DFT results

compound  space group  case  theory  remark  result  expt.
ScCu2InO4  P-3m1, #164  -  PBE+U  -  calculated E_g (direct) 1.713 eV  -
ordered CdSe0.5Te0.5  P3m1, #156  (0001) in-plane biaxial strain of +1.5%  DFT (PBEsol)  doubtful: the gap is so narrow that the bands may be inverted  hole effective mass (harmonic mean over directions) 0.112 m_0  -
Dy5Ni2Cd4  Pbam, #55  -  DFT (PBE)  -  a-axis lattice constant 7.882 Å; unit cell dimension b 18.05 Å; c-axis length 3.581 Å  -
palladium antimonide  Fm-3m, #225  -  MACE-MPA-0 (machine-learned potential)  -  cell volume per atom 21.5 Å3/atom  PdSb (P63/mmc): volume 20.10 Å³/atom (diffraction)
Ni3In2Sb2  Cm, #8  (010) in-plane biaxial strain of +1.5%  PET-OMat-S (machine-learned potential)  -  cell volume per atom 18.4 Å3/atom  -
shandite-type Rh3Pb2Se2  -  under 2 GPa pressure  DFT (PBEsol)  -  ΔV/V_0 -1.935 %  -
CsTlCl3  Fm-3m  +1% uniaxial strain along [110]  DFT-LDA  -  ΔE vs. the undeformed cell 0.127 meV/atom; σ (uniaxial, tension positive) 0.120 GPa  -
Ca2CdZnO4  P4/mmm, #123  -  DFT (PBE)  -  formation enthalpy -2.01 eV/atom  -